compound	symmetry	case	theory	remark	V/N [Å³ per atom]	experiment
cubic K₂TeCl₆	-	-	GGA-PBEsol	-	28.4	volume = 28.96 Å³/atom (diffraction)
PbGe	No. 216	+0.8% [111] uniaxial strain	LDA	-	31.3	-
Nb₂O₅	No. 65	-	MACE-MPA-0 (machine-learned potential)	-	14.5	Nb2O5 (C2/c): volume = 11.91 Å³/atom (diffraction)
NbPtSe4	P2/m	at 8 GPa	PBE+D3(BJ)	-	18.8	-
Pb2TiSiO6	P4/mmm	at 7.5 GPa	GGA-PBE	-	11.1	-
Hf₃ZrN₄	No. 12	-	r²SCAN	-	11.6	-
Ca₃P₂	No. 164	-	r²SCAN	-	26.6	-
Na2F	P-3m1	-	GGA-PBE	doubtful: the cell isn't fully relaxed	20.4	-